We ran r²SCAN+D4 on LuOI in P4/nmm and found that its cell volume per atom is 22.9 A^3/atom. As measured, LuOI (P4/nmm) has a volume of 22.80 Å³/atom (293 K, diffraction).